First-principles data

Compound  Space group  System  observed  Theory  Computed direct band gap [eV]
GaAlN2  P3m1  (11-20) surface, 4.8 Å film  -  GLLB-SC  3.599
YSc2InN4  I-4m2  (100) surface, 6.9 Å film  -  PBE  0.893
MgTe3  P-421m  -  -  HSE06  1.183
rutile HfO2  -  (001) facet, d_slab = 9.6 Å  bulk HfO2 (monoclinic, P21/c): smallest direct gap 5.61 eV (powder, 300 K, diffuse reflectance)  HSE06@PBE  5.558
Na6SbBi  P-6m2  -  -  r²SCAN  0.496
wurtzite InSb  P63mc  (11-20) surface, 11.4 Å film  bulk InSb (cubic, F-43m): band gap 0.18 eV (300 K)  WC  0.898
Sc4AlN5  I4/m  -  -  r²SCAN  1.550
SnO2  -  (001) film, about 8 Å thick  -  PBE0@PBE  2.884
B4 MgO  -  (10-10) facet, d_slab = 11.4 Å  bulk MgO (Fm-3m): band gap 7.8 eV (direct)  LDA  3.043
GaInPAs  R3m  (11-20) facet, d_slab = 8.1 Å  -  HSE06  2.033
Ga3P2As  Imm2  -  -  PBE  1.048
Ta2O5  Pmmn  (010) facet, d_slab = 6.5 Å  bulk Ta2O5 (Amm2): band gap 4.0 eV (powder, diffuse reflectance)  LDA  2.796
Janus SnSSe  -  2D slab, 2-layer  -  LDA  1.067
alpha-GeSe  Pnma  2D slab, 2-layer  GeSe (Pnma): smallest direct gap 1.52 eV (nanostructure, 4 layers, diffuse reflectance)  LDA  0.982
GaLiO2  P41212  (001) facet, d_slab = 6.4 Å  bulk GaLiO2 (orthorhombic, Pna21): band gap 5.6 eV  PBEsol  2.677
zinc-blende ZnS  F-43m  (110) surface, 7.6 Å film  bulk ZnS (F-43m): band gap 3.7 eV (295 K, optical transmission)  HSE06@PBE  3.679
CdSe  -  film with its surfaces parallel to the (110) planes, approximately 9 Å thick  -  HSE06@PBE  2.051
WS3  P4/ncc  2D slab, 2-layer  -  rev-vdW-DF2  0.989
CdSiCl6  R3  2D slab, 2-layer  -  LDA  3.529
BiSb3Se2Te4  Cm  sheet, 2 layers  -  HSE06@PBE  0.705
CsCNO  Pnma  -  -  PBEsol  4.500
Ge2CO2  I-4m2  2D slab, 1-layer slab  -  HSE06@PBE  3.055
GaScN2  Pmmn  (010) facet, d_slab = 9.0 Å  -  revPBE  1.897
1T-HfS2  P-3m1  sheet, 5 layers  -  optB86b-vdW  1.817